DFT-PBEsol predicts that the (10-10) face of Nb<sub>2</sub>TaC<sub>3</sub> [P-3m1, #164] (5.4 Å film) has a γ<sub>surf</sub> of 3.52 J m-2.
SevenNet-l3i5 (machine-learned potential) gives the Va<sub>Mo</sub> (q = 0) defect in A15 AlMo<sub>3</sub> (32-atom cell, Mo-rich) an E<sub>f</sub> of 2.46 eV.
Experimentally, AlAs (F-43m) has a volume of 22.67 Å³/atom (diffraction). PBE+D3(BJ) gives rock-salt aluminium arsenide an atomic volume of 18.0 Å³ per atom.
SCAN gives the Va<sub>Si</sub> (q = 0) defect in zirconium silicon telluride (ZrSiTe) [P4/nmm, #129] (24-atom cell, from the pure elements) (remark: doubtful: it includes the strain energy of another functional's geometry) an E<sub>f</sub> of 2.23 eV.
DFT-PBEsol gives the B<sub>Ge</sub> defect (site 1 of 3) in ordered Sn<sub>0.5</sub>Ge<sub>1.5</sub>SiN<sub>4</sub> [Pm, #6] (1 in 6) a calculated maximum gap around the Fermi energy of 2.261 eV and a calculated HOMO-LUMO energy gap ΔE<sub>HL</sub> of 0.000 eV.
DFT (r2SCAN) gives the Cd<sub>Ag</sub> defect in elemental silver (Ag) (1 in 27) (remark: doubtful) a N(E) within ~0.4 eV of E<sub>F</sub> of 0.258 states/eV per atom.
r²SCAN+rVV10 predicts that the (110) surface of Hf3TiCN3 [P4mm] (4.5 Å film) (remark: doubtful: it includes the strain energy of another functional's geometry) has a γ<sub>surf</sub> of 2.01 J m-2.
DFT (r2SCAN) gives the (010) surface of HgP4 [P21/c] (15.6 Å film) a calculated band gap E<sub>g</sub> of 0.69 eV.